{"compound": "MoGeC₂", "space_group": "P3m1, trigonal", "method": "MACE-MPA-0 (machine-learned potential)", "V/N [Å^3/atom]": 12}
{"compound": "Mg₃V₂O₈ (magnesium orthovanadate)", "space_group": "Cmce, orthorhombic", "system": "-1% biaxial strain in the (001) plane", "method": "GAM", "V/N [Å^3/atom]": 11}
{"compound": "CaIrO3-type magnesium metagermanate", "system": "+2% biaxial strain in the (010) plane", "lab value": "unstrained MgGeO3 (C2/c): volume = 10.88 Å³/atom (293 K, diffraction)", "method": "PET-MAD-S 1.6+D3(BJ) (machine-learned potential)", "V/N [Å^3/atom]": 9}
{"compound": "Pb₂STe", "space_group": "Pmn2₁, orthorhombic", "method": "DFT-LDA", "V/N [Å^3/atom]": 30}
{"compound": "CaPbCl2I2", "space_group": "P-1", "method": "r²SCAN+rVV10", "V/N [Å^3/atom]": 36}
{"compound": "Li₄BaSb₂", "space_group": "R-3m, rhombohedral", "method": "DFT (PBEsol)", "V/N [Å^3/atom]": 24}
{"compound": "CaCuP", "space_group": "P6₃/mmc, hexagonal", "method": "DFT (PBEsol)", "V/N [Å^3/atom]": 18}
{"compound": "RuRh2Ag", "space_group": "P4/mmm", "method": "MACE-MPA-0 (machine-learned potential)", "V/N [Å^3/atom]": 15}
{"compound": "MgCd2S3", "space_group": "I-4m2", "system": "+1.5% uniaxial strain along [001]", "method": "DFT (PBEsol)", "V/N [Å^3/atom]": 24}
{"compound": "Y₃ScHf₄Ag₄", "space_group": "Cm, monoclinic", "method": "DFT (r2SCAN)", "V/N [Å^3/atom]": 23}
{"compound": "TiPdAu", "space_group": "I4mm, tetragonal", "system": "-0.5% biaxial strain in the (110) plane", "method": "DFT (r2SCAN)", "V/N [Å^3/atom]": 16}
{"compound": "Ba₂Rh₂Si₃Ge₃", "space_group": "C2, monoclinic", "system": "-1.5% uniaxial strain along [001]", "method": "PET-OMAD-S (machine-learned potential)", "V/N [Å^3/atom]": 20}
{"compound": "Ni₂CuIn", "space_group": "P4/mmm, tetragonal", "method": "PET-OMat-S (machine-learned potential)", "V/N [Å^3/atom]": 13}
{"compound": "GaAlN₂", "space_group": "R-3m, rhombohedral", "system": "at 9 GPa", "method": "DFT (PBEsol)", "V/N [Å^3/atom]": 9}
{"compound": "VTiCN", "space_group": "R3m, rhombohedral", "method": "hybrid DFT (HSE06)", "V/N [Å^3/atom]": 9}
{"compound": "Hf₄Te₃Se", "space_group": "C2, monoclinic", "method": "PET-OMat-S (machine-learned potential)", "V/N [Å^3/atom]": 23}